Calculated properties

vdW-DF-cx predicts that hexagonal Pt$_2$AuCu (P6$_3$/mmc, #194) has a density of electronic states g(E) within roughly 0.2 eV on either side of the Fermi level of 0.499 states/eV per atom. MS0 gives hexagonal Sc$_3$Ga (P6$_3$/mmc, #194) a density of electronic states g(E) within roughly 0.2 eV on either side of the Fermi level of 1.589 states/eV per atom. GGA-PBEsol gives rhombohedral La$_2$CuSi(11$\bar{2}$0) (R3m, #160) (film thickness 8.4 Å) a density of electronic states g(E) within roughly 0.2 eV on either side of the Fermi level of 0.734 states/eV per atom. GGA-PBEsol predicts that tetragonal PrFe$_2$Si$_2$(101) (I4/mmm, #139) (film thickness 3.6 Å) has a density of electronic states g(E) within roughly 0.2 eV on either side of the Fermi level of 0.938 states/eV per atom, a spin polarization near the Fermi level of 51.42 % and a highest spin magnetic moment among all atomic sites of 0.757 μB. r²SCAN gives the (100) surface of HfZrTa2Si2 (I4mm) (5.7 Å film) a density of electronic states g(E) within roughly 0.2 eV on either side of the Fermi level of 1.036 states/eV per atom. HSE gives tetragonal Hf$_5$Ru$_4$Ni(110) (P4/mmm, #123) (film thickness 6.8 Å) (remark: doubtful) a density of electronic states g(E) within roughly 0.2 eV on either side of the Fermi level of 0.436 states/eV per atom. HISS predicts that a slab model of the (100) surface of TaGa$_2$Al (~11 Å thick ({110} of the parent tetragonal lattice), outermost Al replaced by In) has a density of electronic states g(E) within roughly 0.2 eV on either side of the Fermi level of 0.292 states/eV per atom. r2SCAN+rVV10 predicts that orthorhombic Ta$_6$W$_5$Al(001) (Immm, #71) (film thickness 13.6 Å) has a density of electronic states g(E) within roughly 0.2 eV on either side of the Fermi level of 0.696 states/eV per atom. GGA-PBEsol gives orthorhombic Fe$_5$As(010) (Cmmm, #65) (film thickness 11.8 Å) a density of electronic states g(E) within roughly 0.2 eV on either side of the Fermi level of 0.973 states/eV per atom, a spin polarization near the Fermi level of -10.29 % and a highest spin magnetic moment among all atomic sites of 2.622 μB. HISS+SOC gives LaRuCoB2 (I-4m2) a density of electronic states g(E) within roughly 0.2 eV on either side of the Fermi level of 0.136 states/eV per atom. GGA-PBEsol gives the (001) surface of MoNiP (Pnma) (10.4 Å film) a density of electronic states g(E) within roughly 0.2 eV on either side of the Fermi level of 0.691 states/eV per atom. HSE predicts that the (110) surface of ZrIrGa2 (Cmcm) (7.7 Å film) has a density of electronic states g(E) within roughly 0.2 eV on either side of the Fermi level of 0.379 states/eV per atom. HSE predicts that tetragonal PdIn$_2$(100) (I4/mcm, #140) (film thickness 6.5 Å) (remark: doubtful) has a density of electronic states g(E) within roughly 0.2 eV on either side of the Fermi level of 0.432 states/eV per atom. GGA-PBEsol predicts that rhombohedral GaAl$_4$N$_2$As$_3$ (R3m, #160) has a density of electronic states g(E) within roughly 0.2 eV on either side of the Fermi level of 0.077 states/eV per atom. HSE gives the (100) surface of CuIn5 (I4/mcm) (3.5 Å film) (remark: doubtful) a density of electronic states g(E) within roughly 0.2 eV on either side of the Fermi level of 0.312 states/eV per atom. r2SCAN+SOC predicts that tetragonal Rh$_8$Cu(110) (I4/mmm, #139) (film thickness 22.6 Å) has a density of electronic states g(E) within roughly 0.2 eV on either side of the Fermi level of 1.643 states/eV per atom. OFR2 gives a (010) film of PdZn5 (about 12 Å thick) a density of electronic states g(E) within roughly 0.2 eV on either side of the Fermi level of 0.264 states/eV per atom. As measured, FeAl (Pm-3m) has an ordered moment of 0 μB (for Fe). DFT-LDA gives FeAl (Imma) a density of electronic states g(E) within roughly 0.2 eV on either side of the Fermi level of 0.909 states/eV per atom, a mean Fermi speed of 2.664 10⁵ m/s, a spin polarization near the Fermi level of -41.98 % and a highest spin magnetic moment among all atomic sites of 1.757 μB. optB88-vdW gives trigonal Sc$_3$Sb$_2$S(10$\bar{1}$0) (P$\bar{3}$m1, #164) (film thickness 13.6 Å) a density of electronic states g(E) within roughly 0.2 eV on either side of the Fermi level of 0.495 states/eV per atom. HSE gives orthorhombic SrNi$_4$P$_2$(100) (Cmmm, #65) (film thickness 9.7 Å) a density of electronic states g(E) within roughly 0.2 eV on either side of the Fermi level of 0.372 states/eV per atom. HSE gives the (010) surface of Sc3TaNb2C6 (C2/m) (4.8 Å film) a density of electronic states g(E) within roughly 0.2 eV on either side of the Fermi level of 0.369 states/eV per atom. HISS predicts that the (100) surface of V4Al3 (I4/mmm) (7.8 Å film) has a density of electronic states g(E) within roughly 0.2 eV on either side of the Fermi level of 0.448 states/eV per atom. r2SCAN+SOC predicts that monoclinic AuAg$_4$In(100) (C2/m, #12) (film thickness 4.3 Å) (remark: doubtful) has a density of electronic states g(E) within roughly 0.2 eV on either side of the Fermi level of 0.347 states/eV per atom. GGA-PBEsol gives rhombohedral LiSnS$_2$ (R$\bar{3}$m, #166) a density of electronic states g(E) within roughly 0.2 eV on either side of the Fermi level of 0.333 states/eV per atom and a mean Fermi speed of 5.303 10⁵ m/s.